Computed values

At the DFT (r2SCAN) level, SiCo3Ge2 (space group P6/mmm) shows a volume of 13.1 Å³/atom.
At the DFT (PBEsol) level, Pd3Au8 (space group C2/m) shows a volume of 16.3 Å³/atom.
At the DFT (PBEsol) level, RuCa2H6 (space group Fm-3m) shows a volume of 10.0 Å³/atom.
According to PET-OMat-S (machine-learned potential), Pb3CdSnTe5 (space group Cm) has a volume of 33.6 Å³/atom.
At the DFT (r2SCAN) level, Pd3Se2 (space group Cmcm) shows a volume of 17.2 Å³/atom.
At the DFT (PBEsol) level, ordered Mg0.5Cd0.5Zn2Rh4Ge (space group I4/mmm) shows a volume of 13.7 Å³/atom.
At the MACE-MPA-0 (machine-learned potential) level, Na5CuN2 (space group I4/mmm) shows a volume of 23.5 Å³/atom.
According to hybrid DFT (HSE06), CdMn3Mg4S4Te4 (space group Cm) has a volume of 27.8 Å³/atom.
At the PET-OMat-S (machine-learned potential) level, NiBaSiGe (space group Pm) shows a volume of 21.3 Å³/atom.
According to MACE-MPA-0 (machine-learned potential), Ag3O4 (space group P21/c) has a volume of 13.7 Å³/atom. Measurements on Ag3O4 (P21/c) find a volume of 12.84 Å³/atom (diffraction).
At the DFT (r2SCAN) level, Ir2SbAsS2 (space group P21) shows a volume of 17.6 Å³/atom.
At the MEAM (force field) level, Cu7Ni3 (space group C2/m) shows a volume of 11.5 Å³/atom.
According to MACE-MPA-0 (machine-learned potential), Cu4Pd4Mn (space group I4/mmm) has a volume of 13.9 Å³/atom.
At the DFT (PBEsol) level, Al4Pt2TaTi (space group Pmm2) shows a volume of 15.3 Å³/atom.
At the hybrid DFT (HSE06) level, hafnium germanate (space group P4/nbm) shows a volume of 10.2 Å³/atom. Measurements on HfGeO4 (I41/a) find a volume of 10.34 Å³/atom (diffraction).
At the DFT (PBEsol) level, W2Fe3V3Hf4 (space group R-3m) shows a volume of 15.3 Å³/atom.